{"compound": "L10 NiFe", "space_group": "P4/mmm", "method": "PET-OMat-S (machine-learned potential)", "atomic volume [Å3/atom]": 11, "measured": "volume = 11.49 Å³/atom (diffraction)"}
{"compound": "monoclinic TiSiO4 (titanium orthosilicate)", "space_group": "P2", "system": "uniaxially strained by +2.25% along [010], zero transverse strain", "method": "rigid-ion Morse (force field)", "total energy per atom referenced to zero strain [meV/atom]": 1.245, "tension-positive uniaxial stress [GPa]": 1.157}
{"compound": "BiSbSeTe2", "space_group": "C2/m", "system": "-1.5% biaxial strain in the (100) plane", "method": "PBE+D3", "total energy per atom referenced to zero strain [meV/atom]": 3.493, "half-trace of the in-plane stress tensor (compression negative) [GPa]": -1.181}
{"compound": "cubic AuPd3", "space_group": "Pm-3m", "system": "fixed Cu3Au cell", "method": "EAM (force field)", "minimum optical phonon frequency ω_min at the Γ point (imaginary modes negative) [cm^-1]": 150.0}